Computed values

crystal & space group & method & remark & result & measured \\
\hline
H in the W matrix with 200 ppm Hf solute at +0.8 GPa and a temperature of 280 °C & - & VASP (PBEsol) & positive pressure is hydrostatic tension & energy barrier to migration 0.150 eV; log10 of the apparent diffusion coefficient in m²/s -8.446 & - \\
SiC: 4H-SiC with 2 N and 1 H added, and 3 C removed, in charge state +1, structure dc351b & - & our DFT code (PBEsol) & - & E − E$_{start}$ -0.02 eV & - \\
LiClO$_{3}$ & C2/m & r2SCAN+rVV10 & - & E$_{form}$ -0.8 eV atom⁻¹ & LiClO3 (phase not stated): formation enthalpy -88.2 kcal/mol, or -0.765 eV/atom (298 K) \\
BeZr$_{2}$As$_{2}$ & P$\bar{6}$m2 & DFT (PBE) & - & E$_{form}$ -0.8 eV atom⁻¹ & - \\
TaC/2.4 nm HfO$_{2}$/0.4 nm SiO$_{2}$ gate stack whose O layer contains 2 C and 1 N & - & our DFT code (r2SCAN) & - & threshold voltage 0.317 V; channel charge density 6.80 10¹²/cm²; effective work function 4.52 eV & - \\
SnMgI$_{4}$ & C2/m & HSE06+D3 & - & net magnetization 0.0 μB/atom & - \\
SrNb$_{2}$O$_{11}$P$_{2}$ & R$\bar{3}$c & DFT (r2SCAN) & - & density 4.06 g/cm³; energy relative to the most stable decomposition products 15 meV/atom; cohesive energy per atom 6.13 eV atom⁻¹ & - \\
L12 Ir$_{3}$Nb & - & DFT (r2SCAN) & - & density 18.75 g/cm³; energy relative to the most stable decomposition products 9 meV/atom; cohesive energy per atom 7.63 eV atom⁻¹; density of states at the Fermi level 0.31 per eV per atom & density 18.8 g/cm³ (L12) \\
CdPdEu & Pnma & DFT (r2SCAN) & - & atomic volume 23 Å³ per atom & volume 23.61 Å³/atom (diffraction) \\
PdK$_{2}$F$_{4}$ & C2/m & r2SCAN+rVV10 & - & atomic volume 17 Å³ per atom & - \\
Si: the Si(001) surface with 2 B, 1 P and 2 H added, and 2 Si removed, structure c72a90 & - & our DFT code (PBEsol) & - & E − E$_{start}$ -2.25 eV & - \\
TcO$_{3}$F & P2$_{1}$ & r2SCAN+rVV10 & - & atomic volume 14 Å³ per atom & TcO3F (P21/c): volume 13.40 Å³/atom (158 K, diffraction) \\